PBEsol gives monoclinic SnWO₅ (space group #5) (+2% axial strain in the [010] direction) a volume per atom of 12.0 Å3/atom.

PBEsol+D3(BJ) predicts that hexagonal Cs₄Na₂SbP (space group #187) has a volume per atom of 37.0 Å3/atom.

PET-OMat-S+D3(BJ) (machine-learned potential) predicts that monoclinic C₈H₁₀N₂O₃ (space group #9) (under 2 GPa) has a volume per atom of 8.3 Å3/atom. Measurements on C8H10N2O3 (Cc) at ambient pressure find a volume of 10.17 Å³/atom (223 K, diffraction).

MACE-MPA-0 (machine-learned potential) gives AlB2 (space group P6/mmm) a volume per atom of 8.4 Å3/atom.

r2SCAN predicts that monoclinic Ba₂Zn₂Sn (space group #15) has a volume per atom of 30.7 Å3/atom.

PET-OMat-S (machine-learned potential) predicts that orthorhombic Mn₃Cu₂Ag₃ (space group #71) has a volume per atom of 15.2 Å3/atom.

r2SCAN gives orthorhombic Lu₅N₃O₃ (space group #25) a volume per atom of 18.5 Å3/atom.

MACE-MPA-0 (machine-learned potential) predicts that rhombohedral Hf₂V₃Co (space group #166) has a volume per atom of 15.6 Å3/atom.

LC-ωPBE gives monoclinic Zn₂Ti₂SnO₈ (space group #12) a volume per atom of 11.5 Å3/atom.

PBEsol predicts that hexagonal In₅C₃N (space group #186) (biaxial ε∥ = -1.5%, (101̄0) plane) has a volume per atom of 16.2 Å3/atom.

PBEsol predicts that trigonal AgAu₅Ga₂Bi₂ (space group #156) has a volume per atom of 22.1 Å3/atom.

HSE12 predicts that CaGdPTe (space group R3m) has a volume per atom of 27.8 Å3/atom.

PBEsol predicts that rhombohedral GaCuS₂ (space group #166) has a volume per atom of 19.2 Å3/atom. When GaCuS2 (I-42d) is measured, the volume is 18.72 Å³/atom (diffraction).

PBEsol gives Sc3SiS2 (space group Immm) (+1% biaxial strain in the (001) plane) a volume per atom of 18.2 Å3/atom.

HSE06+D3 predicts that tetragonal PICl₆ (space group #113) has a volume per atom of 33.0 Å3/atom.

PET-MAD-S 1.6 (machine-learned potential) predicts that SnGeSi8 (space group Imm2) (+2% uniaxial strain along [001]) has a volume per atom of 21.9 Å3/atom.

r2SCAN gives Zr2Pb2S7Se (space group Cm) (at 4 GPa) a volume per atom of 23.3 Å3/atom.

r2SCAN+rVV10 predicts that trigonal VMo₂TaTe₈ (space group #156) has a volume per atom of 26.4 Å3/atom.

PET-OMat-S (machine-learned potential) predicts that Na2ZnSiTe4 (space group I-4) has a volume per atom of 34.1 Å3/atom.

PET-OMat-S (machine-learned potential) predicts that tetragonal FeRh₃Al₂ (space group #123) (biaxial ε∥ = -1.6%, (001) plane) has a volume per atom of 13.4 Å3/atom.

PBEsol predicts that PbCoS2 (space group P4/nmm) (spins alternating (110) planes) has a volume per atom of 18.5 Å3/atom.

r2SCAN gives anticotunnite Mg₂Si (under 12 GPa) a volume per atom of 16.8 Å3/atom. In experiments on Mg2Si (Fm-3m) at ambient pressure, the volume is 21.22 Å³/atom (diffraction).

r2SCAN gives FeB-type ZrGe (biaxial ε∥ = -0.75%, (001) plane) a volume per atom of 18.6 Å3/atom.

PET-MAD-S 1.6 (machine-learned potential) gives monoclinic Ir₂Ga₅ (space group #15) (-3% axial strain in the [010] direction) a volume per atom of 16.1 Å3/atom.